[LDA (VWN)] AlYScN3 (P3m1) (remark: doubtful: the gap is so narrow that the bands may be inverted): hole mass (harmonic mean over directions) = 0.429 m_e
[SevenNet-0+D3(BJ) (machine-learned potential)] rock-salt BaSe (Fm-3m), -2% biaxial strain in the (001) plane: energy relative to the unstrained cell = 9.617 meV/atom, mean in-plane stress, positive in tension = -2.269 GPa
[MS2] V (Im-3m): calculated band gap = 0.0 eV [experimental value: band gap = 0 eV (a metal, no gap)]
[LAK] B1 SrS, -1% axial strain in the [001] direction: calculated smallest direct gap = 3.591 eV [experimental value: unstrained SrS (NaCl structure, Fm-3m): smallest direct gap = 4.83 eV (2 K, at X)]
[GGA-PBEsol] Pd: density of states within about 0.2 eV of the Fermi level = 2.130 states/eV per atom, mean Fermi velocity = 2.939 10⁵ m/s, shear modulus (Hill average) = 54.06 GPa, Young's modulus (Hill average) = 149.2 GPa, elastic constant C11 = 248.3 GPa, elastic constant C12 = 185.3 GPa [experimental value: shear modulus = 48 GPa (fcc, 293 K), Young's modulus = 112 GPa (in tension), C11 = 227.1 GPa (cubic, single crystal), C12 = 176.04 GPa (fcc, single crystal, 300 K, adiabatic)]
[PET-OMAD-S (machine-learned potential)] Mg2BaSb2 (P-3m1): elastic constant C44 = 27.63 GPa, Poisson's ratio (Hill average) = 0.238, longitudinal speed of sound in a polycrystal = 3.892 km/s, transverse speed of sound in a polycrystal = 2.281 km/s, elastic Debye temperature = 238.2 K
[GGA-PBEsol] wurtzite ZnS (P63mc), starting from the wurtzite structure: transverse speed of sound in a polycrystal = 2.835 km/s, elastic Debye temperature = 352.3 K [experimental value: ZnS (F-43m): transverse speed of sound = 2.78 km/s (from the shear modulus and density), Debye temperature = 339 K (calorimetric, low-temperature heat capacity)]
[GGA-PBEsol] YScN2 (P4/nmm): shear modulus (Hill average) = 139.0 GPa, Young's modulus (Hill average) = 332.8 GPa, elastic constant C11 = 368.3 GPa, elastic constant C12 = 91.52 GPa, elastic constant C13 = 89.02 GPa, elastic constant C33 = 372.6 GPa
[GGA-PBEsol] layered RhLiO2: volume = 9 Å³ per atom
[EAM (force field)] hcp Re (P63/mmc), (0001) biaxial strain, ε = -1.2%: volume = 14 Å³ per atom [experimental value: unstrained Re (P63/mmc): volume = 14.71 Å³/atom (diffraction)]
[r²SCAN] ZnTe (F-43m), +1.5% biaxial strain in the (001) plane: volume = 29 Å³ per atom [experimental value: unstrained ZnTe (F-43m): volume = 28.22 Å³/atom (diffraction)]
[r²SCAN] ordered Na0.5Li0.5Cl (P4/mmm): density = 2.144 g/cm³, mean distance to the nearest neighbour = 2.692 Å, mean distance from Na to its 6 nearest neighbours = 2.693 Å, mean distance from Li to its 6 nearest neighbours = 2.693 Å
[PET-OMat-S (machine-learned potential)] cubic BAs (F-43m), at 10 GPa: mean lattice thermal conductivity at 300 K = 1084 W/(m K), mean lattice thermal conductivity at 300 K with a single isotope of each element = 1212 W/(m K) [experimental value: BAs (zincblende, F-43m) at ambient pressure: thermal conductivity = 1180 W/(m K) (single crystal, 298 K, isotopically pure 11B, highest of many spots, time-domain thermoreflectance)]
[rVV10] GaAgPtRu (F-43m): lowest optical phonon at the zone centre (negative if imaginary) = 118.2 cm⁻¹
[GGA-PBE] B1 ScSb: bulk modulus = 66 GPa [experimental value: bulk modulus = 58 GPa]
[PET-OMAD-S (machine-learned potential)] Hf3ZrC4 (Pm-3m): volume = 12 Å³ per atom
[DFT-LDA] ordered HgTe0.5S0.5 (P-4m2): volume = 29 Å³ per atom
[LDA (VWN)] Ir3Pd (Pm-3m): calculated band gap = 0.0 eV
[GGA-PBEsol] γ-Mg2GeO4, (001) biaxial strain, ε = +1.5%: lowest optical phonon at the zone centre (negative if imaginary) = 189.7 cm⁻¹, mean lattice thermal conductivity at 300 K = 26.51 W/(m K), lattice thermal conductivity across the c axis at 300 K = 25.93 W/(m K), lattice thermal conductivity along the c axis at 300 K = 27.67 W/(m K), mean lattice thermal conductivity at 300 K with a single isotope of each element = 27.45 W/(m K)
[GGA-PBEsol] SnCdSSe (R3m): shear modulus (Hill average) = 25.30 GPa, Young's modulus (Hill average) = 67.35 GPa, elastic constant C11 = 103.0 GPa, elastic constant C12 = 50.46 GPa, elastic constant C13 = 51.81 GPa, elastic constant C33 = 86.01 GPa
[GW (G0W0@PBE)] beta-cristobalite SiO2 (I-42d): calculated smallest direct gap = 8.938 eV [experimental value: SiO2 (P42/mnm): optical gap = 8.75 eV (single crystal, 290 K, optical absorption threshold)]
[r²SCAN] IrCuAl (P3m1): elastic constant C13 = 115.3 GPa, elastic constant C33 = 355.2 GPa, elastic constant C44 = 60.34 GPa, Drude plasma energy (mean over directions) = 5.701 eV, Drude plasma energy (in the basal plane) = 5.991 eV, Drude plasma energy (along c) = 5.070 eV
[GGA-PBEsol] ordered Ta0.75Nb0.25C (Pm-3m): bulk modulus = 340 GPa
[GGA-PBE] AlAg (P3m1): density of states within about 0.2 eV of the Fermi level = 0.263 states/eV per atom, mean Fermi velocity = 8.954 10⁵ m/s